Mg2TiGeO6 (space group R3), -3% biaxial strain in the (0001) plane | DFT-LDA | (0001) out-of-plane strain 2.246 %
tetragonal BaTiO3 (space group P4mm), +1% biaxial strain in the (100) plane | r2SCAN meta-GGA | E$_{strained}$ − E$_{unstrained}$ 1.766 meV/atom | mean in-plane stress σ$_∥$ (positive = tensile) 2.106 GPa
trigonal CoNi$_2$Si$_6$ (space group P$\bar{3}$m1) | DFT-LDA | DOS within ~0.2 eV of E$_F$ 0.200 states/eV per atom
rhombohedral lithium metathioborate (space group R3m), constrained to the LiBSe$_2$ lattice | DFT (PBEsol) (remark: without LO-TO splitting) | maximum zone-center phonon frequency (no LO-TO splitting) 899 cm⁻¹
monoclinic Y$_3$Sc$_4$N$_7$ (space group C2/m), -2.4% (001) biaxial strain | DFT (PBE) | computed electronic band gap 0.00 eV
anti-CdCl2-type dicesium oxide (space group R$\bar{3}$m), +2% (0001) biaxial strain | DFT (PBEsol) | V/N 34.6 A^3/atom [measured: unstrained Cs2O (R-3m): volume 33.10 Å³/atom (diffraction)]
CdZn7Te8 (space group R3m), +2% biaxial strain in the (0001) plane, other dimensions held | PBE+D4 | computed lowest direct bandgap 0.788 eV
HfZr2TiSi4 (space group Pm) | PET-OMat-S (machine-learned potential) | lowest q = 0 optical phonon frequency ν$_{opt}$ (minus sign if imaginary) 98.11 cm⁻¹
CuPt-ordered In$_{0.5}$Ga$_{0.5}$Sb (space group R3m) | PET-OMat-S (machine-learned potential) | lowest q = 0 optical phonon frequency ν$_{opt}$ (minus sign if imaginary) 31.13 cm⁻¹
rhombohedral CdMnSSe (space group R3m), +2% (0001) biaxial strain | PBE+rVV10L | net magnetic moment μ 0.00 μ_B/atom
rhombohedral YAl$_3$O$_6$ (space group R3), -3.6% strain along [0001], no Poisson relaxation | MACE-MPA-0 (machine-learned potential) | E$_{strained}$ − E$_{unstrained}$ 12.33 meV/atom | longitudinal stress in uniaxial tension (+) or compression (−) -11.36 GPa
monoclinic CoPtPd$_2$Si$_4$ (space group Pm), +2% strain along [010], no Poisson relaxation | DFT (PBEsol) | DOS within ~0.2 eV of E$_F$ 0.288 states/eV per atom | E$_{strained}$ − E$_{unstrained}$ 3.652 meV/atom | longitudinal stress in uniaxial tension (+) or compression (−) 4.279 GPa
Bi$_2$OSe$_2$, sheet | DFT (PBE) | E$_{vac}$ − E$_{CBM}$ 4.27 eV
tetragonal In$_3$AsSb$_2$ (space group I4/mmm), (001)-plane biaxial strain: -4.5%, cell clamped out of plane | DFT (PBEsol) (remark: doubtful: the k-mesh, or the interpolation on it, may be too coarse) | DOS within ~0.2 eV of E$_F$ 0.537 states/eV per atom
tetragonal CaCdTe$_2$Se$_8$ (space group I$\bar{4}$), at 4 GPa | DFT (PBEsol) | computed electronic band gap 0.00 eV
tungsten(IV) telluride, sheet | Stillinger-Weber (force field) | average two-dimensional elastic modulus E$_{2D}$ 83.56 N/m
hcp platinum | DFT (PBE) | V/N 15.7 A^3/atom [measured: Pt (Fm-3m): volume 15.08 Å³/atom (diffraction)]
orthorhombic W$_3$VSi$_5$ (space group Imm2) | DFT (PBE) | ΔE$_f$ -0.20 eV atom⁻¹
rhombohedral NaAl$_2$As$_2$ (space group R$\bar{3}$m) | r²SCAN+rVV10 | ΔE$_f$ -0.35 eV atom⁻¹
Zr2SiO3 (space group P-6m2) | MACE-MPA-0 (machine-learned potential) (remark: doubtful: it relaxed to a cell whose proportions differ from the given one's by over 8%) | V/N 15.8 A^3/atom
trigonal NbZrSnS$_6$ (space group P3m1) | DFT (PBEsol) (remark: doubtful: it includes the strain energy of another functional's geometry) | ΔE$_f$ -0.82 eV atom⁻¹
orthorhombic ordered Ta$_{0.5}$Nb$_{0.5}$As$_{0.5}$P$_{0.5}$ (space group Imm2) | LDA (VWN) | computed electronic band gap 0.00 eV
Lu4Y2O9 (space group R3) | MACE-MPA-0 (machine-learned potential) | bulk elastic modulus 159 GPa
AlB2-type TaB2 (space group P6/mmm) | SCAN | DOS within ~0.2 eV of E$_F$ 0.322 states/eV per atom | average v$_F$ 9.201 10⁵ m/s
monoclinic Ba$_2$LaNbO$_6$ (space group C2/m) | PBE0@PBE | computed electronic band gap 5.69 eV
rhombohedral ZrWN$_2$ (space group R$\bar{3}$m) | SCAN | DOS within ~0.2 eV of E$_F$ 0.417 states/eV per atom | average v$_F$ 6.544 10⁵ m/s
tetragonal SnCuO$_2$ (space group P4mm) | vdW-DF-C09 (remark: doubtful: it relaxed to a cell whose proportions differ from the given one's by over 8%) | DOS within ~0.2 eV of E$_F$ 0.460 states/eV per atom | average v$_F$ 3.347 10⁵ m/s
tetragonal GaAl$_2$Sb$_3$ (space group I$\bar{4}$m2), uniaxial [001] strain of +0.5% | PBE0 | computed electronic band gap 2.09 eV
orthorhombic PdAuSn$_8$ (space group C222) | DFT (PBEsol) | V/N 24.1 A^3/atom
monoclinic AuGaS$_2$ (space group C2/m) | PET-MAD-S 1.6 (machine-learned potential) | ΔE$_f$ -0.28 eV atom⁻¹
LaNi2Ge2 (space group I4/mmm) | r2SCAN meta-GGA (remark: doubtful: it includes the strain energy of another functional's geometry) | ΔE$_f$ -0.72 eV atom⁻¹
monoclinic ordered Ga$_{0.25}$Al$_{0.75}$As$_{0.25}$Sb$_{0.75}$ (space group Cm), -2% (100) biaxial strain | HSE06@PBE | computed lowest direct bandgap 1.214 eV